{"compound": "AuSb (gold antimonide)", "space_group": "Cmcm", "method": "WC", "remark": "doubtful: it relaxed to a cell whose proportions differ from the given one's by over 8%", "volume [Å³/atom]": 23.5}
{"compound": "ZrHf2SiO8", "space_group": "I-42m", "method": "PET-OMat-S (machine-learned potential)", "volume [Å³/atom]": 10.8}
{"compound": "Lu2Pd2Si", "space_group": "Immm", "method": "PET-OMAD-S (machine-learned potential)", "volume [Å³/atom]": 18.8}
{"compound": "ZnGa2O4", "space_group": "Cmcm", "method": "MACE-MPA-0 (machine-learned potential)", "volume [Å³/atom]": 9.9}
{"compound": "Ti-Pt-Cu compound TiPtCu2", "space_group": "Cmcm", "method": "EAM (force field)", "volume [Å³/atom]": 13.6}
{"compound": "antifluorite Li2O", "method": "MS-PBEl", "volume [Å³/atom]": 8.2, "experiment": "volume 8.22 Å³/atom (diffraction)"}
{"compound": "Na2YCuI5Br", "space_group": "P1", "method": "r²SCAN", "volume [Å³/atom]": 36.8}
{"compound": "BaIn2", "space_group": "P6/mmm", "method": "HSE", "volume [Å³/atom]": 36.4}
{"compound": "La-Mn-Fe-Pb compound LaMnFePb2", "space_group": "I-4m2", "method": "PET-OMat-S (machine-learned potential)", "remark": "not the ground state", "volume [Å³/atom]": 24.1}
{"compound": "Cd6SSe4Te", "space_group": "P3m1", "method": "vdW-DF-C09", "volume [Å³/atom]": 28.3}
{"compound": "TaMoN (tantalum molybdenum nitride)", "space_group": "P4/nmm", "method": "r²SCAN", "volume [Å³/atom]": 12.3, "experiment": "volume 12.34 Å³/atom (diffraction)"}
{"compound": "Hg5S2Se2Te", "space_group": "R3m", "method": "vdW-DF-C09", "volume [Å³/atom]": 29.0}
{"compound": "Ti-Li compound TiLi", "space_group": "P4/nmm", "method": "r²SCAN+D3(BJ)-ATM", "volume [Å³/atom]": 17.8}
{"compound": "ordered Zn0.5Hg0.5S", "space_group": "P3m1", "method": "SevenNet-l3i5+D3(BJ) (machine-learned potential)", "volume [Å³/atom]": 22.7}
{"compound": "ordered Mg0.8Hg0.2O", "space_group": "I4/m", "method": "AM05", "volume [Å³/atom]": 10.5}
{"compound": "MoNbV4", "space_group": "F-43m", "method": "GGA-PBEsol", "volume [Å³/atom]": 14.3}
{"compound": "ordered Mg0.5Zn0.5O", "space_group": "C222", "method": "r²SCAN", "volume [Å³/atom]": 11.8}
{"compound": "Ru-Pt compound RuPt3", "space_group": "I4/mmm", "method": "HSE", "volume [Å³/atom]": 14.6}
{"compound": "MgTiF6 (magnesium titanium fluoride)", "space_group": "R-3", "method": "PET-OMat-S (machine-learned potential)", "remark": "doubtful: this method may have relaxed the cell to another structure than the given one", "volume [Å³/atom]": 14.7}
{"compound": "SrTaO3 (strontium tantalum oxide)", "space_group": "P4/mbm", "method": "GGA-PBEsol", "volume [Å³/atom]": 13.0}
{"compound": "RhNiP (rhodium nickel phosphide)", "space_group": "F-43m", "method": "r²SCAN", "volume [Å³/atom]": 12.9}
{"compound": "Pb3CdTe3S", "space_group": "Pmmm", "method": "SevenNet-l3i5 (machine-learned potential)", "volume [Å³/atom]": 31.6}
{"compound": "Sb4O4SeS", "space_group": "Pm", "method": "HSE06+D3(BJ)", "volume [Å³/atom]": 20.2}
{"compound": "Sc-Hf-Ir compound ScHfIr2", "space_group": "Cmmm", "method": "optB88-vdW", "volume [Å³/atom]": 17.2}